DFT results

HSE06@PBE predicts that CdI2-type HfSe2 (+3% (0001) biaxial strain) has a calculated VBM–CBM gap of 1.2 eV. When unstrained HfSe2 (P-3m1) is measured, the band gap is 1.1 eV.
optB88-vdW predicts that Hg2STe in R3m, rhombohedral (ε_[11-20] = +0.75%, uniaxial) has a density of electronic states g(E) within roughly 0.2 eV on either side of the Fermi level of 0.088 states/eV per atom, a strain energy of 0.141 meV per atom and a uniaxial stress (tension positive) of 0.209 GPa.
DFT (PBEsol) predicts that HgZn3S3Se in P3m1, trigonal has a mh* (harmonic average over directions) of 0.296 m_e, a G_VRH of 25.96 GPa, a Young's modulus E in the Hill approximation of 69.13 GPa, a second-order elastic constant C11 of 100.5 GPa and a second-order elastic constant C12 of 51.39 GPa.
MACE-MPA-0 (machine-learned potential) gives SrO in P6_3/mmc, hexagonal a volume of 17 Å³ per atom. Experimentally, SrO (Fm-3m) has a volume of 14.99 Å³/atom (diffraction).
PET-MAD-S 1.6 (machine-learned potential) gives T-La2CuO4 in I4/mmm, tetragonal (+1.2% (110) biaxial strain) a volume of 14 Å³ per atom. When unstrained La2CuO4 (Cmce) is measured, the volume is 13.63 Å³/atom (diffraction).
DFT (PBEsol) gives Mo in Im-3m a bulk modulus K of 282 GPa. When Mo (Im-3m) is measured, the bulk modulus is 261.2 GPa (bcc, polycrystal, 298 K).
DFT (PBEsol) gives IrPtSi2 in P2_1/m, monoclinic (+0.5% (010) biaxial strain) a distance from Pt to its farthest first-shell neighbor of 3.010 Å and an ε⊥ (normal to the (010) plane) of -0.468 %.
PBE+U gives InCr2Mn3O9 in P6_3cm, hexagonal a total magnetic moment per atom of 1.2 Bohr magnetons per atom.